Simulation summary

Ti3GeO8 (C222) by DFT (r2SCAN) -> enthalpy of formation -2.93 eV per atom
AgTe3 (Im-3m) by DFT (r2SCAN) -> enthalpy of formation -0.01 eV per atom
ZnCd2MgTe4 (I-4), spin polarization neglected by r²SCAN+rVV10 -> enthalpy of formation -0.64 eV per atom
CoFe14Mn (Cmmm) by DFT (r2SCAN) -> enthalpy of formation 0.00 eV per atom
CrScO3 (R3c) by DFT (r2SCAN) -> enthalpy of formation -3.11 eV per atom
Th4MnO4Se5 (C2/m) by DFT (r2SCAN) -> enthalpy of formation -2.79 eV per atom
BaCs4I6 (R-3c) by DFT (r2SCAN) -> enthalpy of formation -1.87 eV per atom
Rh2YCa (P4/mmm) by r²SCAN+rVV10 -> enthalpy of formation -0.61 eV per atom
CdNa2Ge2Se6 (Cc) by HSE06+D3 -> enthalpy of formation -0.69 eV per atom
RhNiSc (Imma) by DFT (r2SCAN) -> enthalpy of formation -0.64 eV per atom
Ag2Te4O11 (P-1) by hybrid DFT (HSE06) -> enthalpy of formation -0.76 eV per atom
Ga2Cu2Dy (I4/mmm) by DFT (r2SCAN) -> enthalpy of formation -0.48 eV per atom
monoclinic As2Se3 (P21/c) by r²SCAN+D4 -> enthalpy of formation -0.14 eV per atom; vs observed: formation enthalpy = -85.9 kJ/mol, or -0.178 eV per atom (at 298 K, by fluorine combustion calorimetry)
PtMg2Si (P63/mmc) by DFT (r2SCAN) -> enthalpy of formation -0.66 eV per atom
Ni5Sb (I4/mmm), no spin by r²SCAN+rVV10 -> enthalpy of formation 0.29 eV per atom
antifluorite Li2O by DFT (r2SCAN) -> enthalpy of formation -1.98 eV per atom; vs observed: formation enthalpy = -142.4 kcal/mol (fluorite type, 298 K)
Al11GaAg12Se12S12 (P1) by r²SCANh -> enthalpy of formation -0.85 eV per atom
AlHo3C3 (Pmma) by r²SCAN+rVV10 -> enthalpy of formation -0.56 eV per atom
Ni4Bi3LaO12 (P1) by r²SCAN+U+rVV10 -> enthalpy of formation -1.51 eV per atom
Pb11Cs12GeBr24Cl12 (P1) by DFT (r2SCAN) -> enthalpy of formation -1.56 eV per atom
Ni9U2Nd (R-3m) by DFT (r2SCAN) -> enthalpy of formation -0.26 eV per atom
Ag2S (P212121) by r²SCAN+rVV10 -> enthalpy of formation -0.11 eV per atom; vs observed: Ag2S (β, acanthite, P21/c): formation enthalpy = -7.6 kcal/mol
MoBe4 (I4/mmm) by DFT (r2SCAN) -> enthalpy of formation -0.15 eV per atom
InNb2B (P63/mmc) by DFT (r2SCAN) -> enthalpy of formation -0.47 eV per atom
Sb5Se8 (F-43m) by DFT (r2SCAN) -> enthalpy of formation -0.20 eV per atom
ZrCa6O8 (Fm-3m) by DFT (r2SCAN) -> enthalpy of formation -3.33 eV per atom
Mg2CaSb2 (P-3m1) by hybrid DFT (HSE06) -> enthalpy of formation -0.85 eV per atom
MoVTi3 (P21/m) by DFT (r2SCAN) -> enthalpy of formation -0.05 eV per atom
Na2PtS2 (Cmc21) by HSE06+D3 -> enthalpy of formation -1.04 eV per atom
ZrHfC (C2/m) by DFT (r2SCAN) -> enthalpy of formation -0.73 eV per atom
gamma-CuTi by r²SCAN+rVV10 -> enthalpy of formation -0.14 eV per atom; vs observed: formation enthalpy = -22.2 kJ/mol (powder, calorimetry)
Tm3As2S (Immm) by DFT (r2SCAN) -> enthalpy of formation -1.98 eV per atom